First-principles data

Pb3ZrTi2O9 (Pmm2), (001) in-plane biaxial strain of +1%; r²SCAN; longest distance from Ti to its first shell of neighbours: 2.040 Å; strain normal to the (001) plane: -1.910 %
FePt (Pm-3m); GGA-PBE (remark: not the ground state); net moment: 1.7 μB/atom; vs expt.: FePt (P4/mmm): saturation moment per atom = 1.7 μB (magnetization)